TlSb5S8 (Pc): theory against experiment

### Density
| source | value | notes |
|---|---|---|
| measured | 5.07 g/cm³ | directly measured density |
| r2SCAN+rVV10 | 4.94 g/cm³ | calculated |

### Volume
| source | value | notes |
|---|---|---|
| measured | 25.42 Å³/atom | diffraction |
| r2SCAN+rVV10 | 25.68 Å³/atom | calculated |